When C6H16BrN [P21] is calculated with r2SCAN, the r²SCAN energy gap without spin-orbit interaction is 5.75 eV.
We ran r2SCAN on stannite Cu$_{2}$CdSiTe$_{4}$ [I$\bar{4}$2m, #121] and found that its r²SCAN energy gap without spin-orbit interaction is 0.77 eV.
We ran r2SCAN on C$_{14}$H$_{28}$N$_{2}$O$_{12}$Zn [P$\bar{1}$, #2] and found that its r²SCAN energy gap without spin-orbit interaction is 2.95 eV.
We ran r2SCAN on Rb3K(SeO3)2 [P-3m1] and found that its r²SCAN energy gap without spin-orbit interaction is 4.71 eV.
When BaC2O4 [P-1] is calculated with r2SCAN, the r²SCAN energy gap without spin-orbit interaction is 3.61 eV.
We ran r2SCAN on Ba4CaZr5O15 [P4/m] and found that its r²SCAN energy gap without spin-orbit interaction is 3.76 eV.
We ran r2SCAN on Cs$_{2}$La$_{2}$CeO$_{6}$ [C2/m, #12] and found that its r²SCAN energy gap without spin-orbit interaction is 2.69 eV.
We ran r2SCAN on NaSb3O4Cl2 [Amm2] and found that its r²SCAN energy gap without spin-orbit interaction is 2.28 eV.
Experimentally, Ba2CdTeO6 (I4/m) has a band gap of 3.3 eV (powder, diffuse reflectance). When Ba2CdTeO6 [R-3] is calculated with r2SCAN, the r²SCAN energy gap without spin-orbit interaction is 1.93 eV.
We ran r2SCAN on NaPtIrO$_{4}$ [Imma, #74] and found that its r²SCAN energy gap without spin-orbit interaction is 0.86 eV.
When Bi$_{6}$CrO$_{12}$ [R$\bar{3}$, #148] is calculated with r2SCAN, the r²SCAN energy gap without spin-orbit interaction is 0.53 eV.
When C9H15NO8 [P21] is calculated with r2SCAN, the r²SCAN energy gap without spin-orbit interaction is 3.42 eV.